Calculations on Ta2V2WCr (space group P4mm) with DFT (LDA) yield a calculated band gap of 0.00 eV.

With DFT-r2SCAN, we obtain for BaPt2As (space group I-42d) (at 0.5 GPa) a calculated band gap of 0.00 eV.

Calculations on ordered Cd0.5Hg0.5S (space group I-42d) with CAM-B3LYP yield a calculated band gap of 3.67 eV.

With DFT-PBEsol, we obtain for AgAsSnS4 (space group Imma) a calculated band gap of 0.29 eV.

Calculations on RbCu3O2 (space group P-3m1) with DFT-r2SCAN yield a calculated band gap of 1.61 eV.

With HSE06+D3, we obtain for Ca3AtI5 (space group R3) a calculated band gap of 4.64 eV.

Calculations on ordered In0.5Sc0.5BN2 (space group I-42m) with revTPSS yield a calculated band gap of 2.02 eV.

Calculations on AgCu2I4 (space group I-4) with DFT-HSE06 yield a calculated band gap of 0.00 eV.

Calculations on ordered Mg0.75Zn0.25O (space group P4/mmm) with LAK yield a calculated band gap of 3.52 eV.

Calculations on RbSr2TaO5 (space group Immm) with DFT-HSE06 yield a calculated band gap of 4.88 eV.

Calculations on Be4CdTe5 (space group I-4m2) (+1.6% uniaxial strain along [001], other dimensions held) with DFT-PBEsol yield a calculated band gap of 1.72 eV.

With r²SCAN+SOC, we obtain for TiNbGe4 (space group F222) a calculated band gap of 0.00 eV.

Calculations on ordered Sr2Zn0.5Cd0.5Bi2 (space group Cm) (+3.6% biaxial strain in the (001) plane, other dimensions held) with DFT-HSE06 yield a calculated band gap of 0.26 eV.

With MGGAC, we obtain for KSeO2H (space group P21/m) a calculated band gap of 3.27 eV.

With evGW@r²SCAN, we obtain for GaB3N3P (space group R3m) a calculated band gap of 1.24 eV.

With HSEsol, we obtain for ordered Sn0.5Si0.125Ge0.375 (space group Pmm2) (+6.75% shear strain between [001] and [100]) a calculated band gap of 0.00 eV.

With DFT-HSE06, we obtain for Ga3Al2As4Sb (space group Imm2) a calculated band gap of 1.28 eV.

Calculations on SnHg4Se5 (space group I-4) (on the lattice of SnCd4Se5) with DFT-r2SCAN yield a calculated band gap of 0.75 eV.

With TM, we obtain for Sc6Ir3NiPd2 (space group Cmmm) a calculated band gap of 0.00 eV.

With DFT-HSE06, we obtain for SrAl4S7 (space group C2/c) a calculated band gap of 3.86 eV.

Calculations on HoCo3B2 (space group P6/mmm) (+3% uniaxial strain along [11-20], other dimensions held) with DFT-HSE06 yield a calculated band gap of 0.00 eV.

Calculations on Tl2PBi (space group I-42d) (on the lattice of In2PBi) with HSE12s+SOC yield a calculated band gap of 0.00 eV.

Calculations on tetradymite-type Bi2Se2Te with r²SCANh yield a calculated band gap of 1.39 eV. When Bi2Se2Te (alloy, R-3m) is measured, the band gap is 0.25 eV (ARPES at 10-80 K).

Calculations on LuAgF4 (space group P4/mmm) with PBE0-1/3 yield a calculated band gap of 6.29 eV.